Computed values

* tetragonal TaTi2LuO8 (I-4m2): mTASK mean electron mass 1.01 m_e
* cubic Zn3BeTe4 (P-43m), (001) plane strained biaxially by -1.5%: DFT (PBEsol) mean electronic relative permittivity 8.594, long-wavelength refractive index (mean over directions) 2.932, birefringence (extraordinary less ordinary index) 0.033
* hexagonal Al3PdZr3Si2 (P-62m): DFT (PBEsol) phonon-limited resistivity at 300 K 117.1 μΩ cm
* tetragonal Ru2GeAl (P4/mmm): r2SCAN meta-GGA volume 13.3 Å³/atom
* orthorhombic Pb2HfGeO8 (Cmmm): DFT (PBEsol) transverse speed of sound in a polycrystal 2.884 km/s, elastic Debye temperature 414.3 K
* tetragonal ordered ZnSe0.5Te0.5 (P4/mmm): vdW-DF2 elastic constant C13 34.74 GPa, elastic constant C33 89.49 GPa, elastic constant C44 23.19 GPa, Poisson's ratio (Hill average) 0.298, longitudinal speed of sound in a polycrystal 3.793 km/s, transverse speed of sound in a polycrystal 2.036 km/s
* Sn2S3Te (P3m1): BEEF-vdW volume 28.0 Å³/atom
* tetragonal Pd4Zr3As4 (I-42m): r2SCAN meta-GGA mean electron mass 0.43 m_e
* monoclinic Pb3V2NbMg6 (C2/m): MACE-MPA-0 (machine-learned potential) (remark: without LO-TO splitting) top optical phonon 251 cm-1
* trigonal SnCdF6 (P312), fixed MgSnF6 cell: DD-RSH-CAM calculated smallest direct gap 10.47 eV
* MgZn3Se4 (P-43m): rVV10 (remark: doubtful: it includes the strain energy of another functional's geometry) energy of formation -0.81 eV/atom
* rhombohedral CuF3 (R-3c), under biaxial strain of +2.4% in the (10-10) plane, other dimensions fixed: WC (remark: doubtful: the pseudopotential, basis or grid may have caused an error) lowest optical phonon at the zone centre (negative if imaginary) 128.3 cm⁻¹
* orthorhombic CuCr5 (Cmmm): PET-OMat-S (machine-learned potential) (remark: without LO-TO splitting) top optical phonon 322 cm-1
* trigonal Mo5Ta (P-3m1): TPSS density of states within about 0.2 eV of the Fermi level 0.533 states/eV per atom
* trigonal MnTiTe4 (P-3m1), under an applied pressure of 1 GPa: rVV10 lowest optical phonon at the zone centre (negative if imaginary) 28.54 cm⁻¹
* orthorhombic ordered Ge0.5Si0.5O2 (Cmmm), fixed SnSiO4 cell: CAM-B3LYP calculated band gap 6.20 eV
* rock salt MgTe: PET-OMAD-S (machine-learned potential) shear modulus (Hill average) 30.86 GPa, Young's modulus (Hill average) 77.43 GPa, elastic constant C11 104.2 GPa, elastic constant C12 26.79 GPa, elastic constant C44 26.51 GPa, highest zone-centre vibration of the computed cell 179.2 cm⁻¹
* rocksaline MoMgN2, uniaxial [0001] strain of +1%: BEEF-vdW energy relative to the unstrained cell 1.420 meV/atom, uniaxial stress, positive in tension 4.817 GPa
* orthorhombic Ag2POF5 (Imm2), fixed Ag2AsOF5 cell: SG4 calculated smallest direct gap 2.006 eV
* tetragonal VZr2HfN4 (I4/mmm), fixed HfZr2NbN4 cell: DFT (PBEsol) density of states within about 0.2 eV of the Fermi level 0.446 states/eV per atom, spin polarisation near the Fermi level 24.45 %, largest spin moment on one atom 1.448 μB
* L12 Pd3Fe, (110) plane strained biaxially by +4.5%: HSE06 hybrid DFT net moment 1.14 μB/atom; vs measured: unstrained Pd3Fe (Cu3Au type, Pm-3m): saturation moment per atom = 1 μB (approximate value)
* Heusler SnPd2Mn: r2SCAN meta-GGA density of states within about 0.2 eV of the Fermi level 0.377 states/eV per atom, mean Fermi velocity 8.399 10⁵ m/s, spin polarisation near the Fermi level -9.76 %, largest spin moment on one atom 4.293 μB; vs measured: ordered moment = 4.23 μB (for Mn, magnetic and neutron diffraction study)
* monoclinic SnCaKRbO4 (P2/m), (001) plane strained biaxially by -3%: HISS calculated smallest direct gap 4.977 eV
* hexagonal In3Rh2Sc3 (P-62m): MS2 calculated band gap 0.00 eV
* rhombohedral RaB2H6 (R3m): PET-MAD-S 1.6 (machine-learned potential) (remark: without LO-TO splitting) top optical phonon 2262 cm-1
* rutile SnO2 (P42/mnm), +3.6% biaxial strain in the (110) plane, other dimensions held: PBEsol+D3 energy relative to the unstrained cell 48.23 meV/atom, mean in-plane stress, positive in tension 16.27 GPa
* tetragonal Al2ZnPtCa (I4mm): SevenNet-l3i5 (machine-learned potential) volume 19.6 Å³/atom
* roquesite (InCuS2): LAK calculated smallest direct gap 0.718 eV; vs measured: band gap = 1.5 eV (optical absorption and thermoreflectance)
* cubic Cu4PdZr (F-43m): HSE06 hybrid DFT calculated band gap 0.00 eV
* cubic InCuZnZr (F-43m): PET-MAD-S 1.6 (machine-learned potential) energy of formation -0.21 eV/atom
* NaLi2AlF6 (R-3): RPA@r²SCAN energy of formation -3.42 eV/atom
* monoclinic TiZrSe2Te2 (P2/m): HSE12 calculated band gap 0.00 eV